First-principles data

[PBE+U] CsBa₂V₃O₁₀ (#123): atomic volume = 14.5 Å³/atom
[DFT-LDA] ScNiP (#216): atomic volume = 14.4 Å³/atom
[DFT (PBE)] manganese dioxide (#102), +1% biaxial strain in the (001) plane (remark: doubtful): hole conductivity effective mass (directional harmonic mean) = 2.178 mₑ
[DFT (PBEsol)] SiC₇ (#215), +0.8% biaxial strain in the (001) plane (remark: without LO-TO splitting): highest optical phonon frequency at Γ = 1208 cm^-1
[DFT (PBE)] LiGaO2 (Pna21), -0.5% biaxial strain in the (010) plane: atomic volume = 11.1 Å³/atom; vs experiment: unstrained LiGaO2 (Pna21): volume 10.75 Å³/atom (diffraction)
[PW91] 3C-silicon carbide (#216): hole conductivity effective mass (directional harmonic mean) = 0.491 mₑ; vs experiment: hole mass 0.45 m_e (3C)
[DFT (PBE)] indium germanate (#227), +1% biaxial strain in the (110) plane: calculated lowest direct band-gap energy E_dir = 1.045 eV; vs experiment: unstrained In2Ge2O7 (C2/m): band gap 4.43 eV
[rev-vdW-DF2] Pb₃SnO₄ (#6), -1% biaxial strain in the (001) plane: atomic volume = 18.9 Å³/atom
[PET-OMat-S (machine-learned potential)] In₂GaAs₂P₅ (#160) (remark: without LO-TO splitting): highest optical phonon frequency at Γ = 356 cm^-1
[HSE06@PBE] ordered AlSe₀.₅S₀.₅ (#187): calculated bandgap = 1.91 eV
[DFT (PBE)] Mn4Ta4Si7 (I4/mmm): atomic volume = 13.5 Å³/atom
[SevenNet-0 (machine-learned potential)] TiPdZn₂ (#123) (remark: doubtful: it relaxed to a cell whose proportions differ from the given one's by over 8%): atomic volume = 15.2 Å³/atom
[PET-OMAD-S (machine-learned potential)] Li3Ag3Sn2 (Pmm2), -2% biaxial strain in the (001) plane: atomic volume = 16.8 Å³/atom
[CHGNet 0.3.0+D3(BJ) (machine-learned potential)] lithium hexafluoroarsenate (#148), +3% biaxial strain in the (10-10) plane, other dimensions held: energy difference ΔE with respect to the unstrained lattice = 3.689 meV/atom, mean in-plane stress σ∥ (positive = tensile) = 1.544 GPa
[DFT (PBE)] BiIn₂GaO₆ (#146): K0 = 131 GPa
[DFT (PBEsol)] MgMn₄S₆ (#148): a-axis length = 5.882 Å, length of lattice vector c = 16.91 Å, ρ = 4.290 g/cm^3, mean nearest-neighbour distance = 2.365 Å, shortest bond length from S to its first coordination sphere = 2.349 Å, distance from S to its farthest first-shell neighbor = 2.487 Å